DFT results

formula	symmetry	case	method	calculated electronic band gap [eV]	expt.
alpha-GeSe	Pnma	sheet, 2 layers	HSE06@PBE	1.56	GeSe (Pnma): band gap 1.26 eV (nanostructure, 4 layers, diffuse reflectance)